Computed values

crystal	symmetry	system	method	result	expt.
tetragonal B2CLuNi2	I4/mmm	-	isotropic Eliashberg theory in r²SCAN	superconducting critical temperature Tc from the isotropic Eliashberg equations 19.1 K	superconducting temperature = 16 K (approximate)
cubic Zn3Zr	Pm-3m	spin-orbit: if heavy	r²SCAN with the coupling to phonons	Sommerfeld coefficient γ (r2SCAN, SOC-corrected where applicable) 9.90 mJ/(mol K²)	-
(102)-oriented tetragonal Ag2BeSiTe4 surface	I-42m	-	DFT-r2SCAN	surface energy 0.26 J m⁻²	-
Y2PtIn8	P4/mmm	-	DFT-r2SCAN	density ρ 8.19 g/cm^3; E_compound − E_competing phases 11 meV atom⁻¹; cohesive energy Ec 3.55 eV per atom; N(EF) 0.37 per eV per atom	-
trigonal Br3In	P-3	-	DFT-r2SCAN	volume per atom 30.4 Å³/atom	Br3In (C2/m): volume = 30.33 Å³/atom (diffraction)
Sc2RuIr	Fm-3m	-	DFT-r2SCAN	volume per atom 16.4 Å³/atom	-
orthorhombic AuK	Cmcm	-	DFT-r2SCAN	density ρ 6.08 g/cm^3; cohesive energy Ec 2.47 eV per atom	-
rhombohedral Li4S8Zr3	R-3m	-	DFT-r2SCAN	density ρ 3.02 g/cm^3; E_compound − E_competing phases 36 meV atom⁻¹; cohesive energy Ec 4.84 eV per atom	-